DFT results

TiC (space group Cmmm); RPA@r²SCAN; formation energy from the elements: -0.13 eV per atom; vs observed: TiC (Fm-3m): formation enthalpy = -184 kJ/mol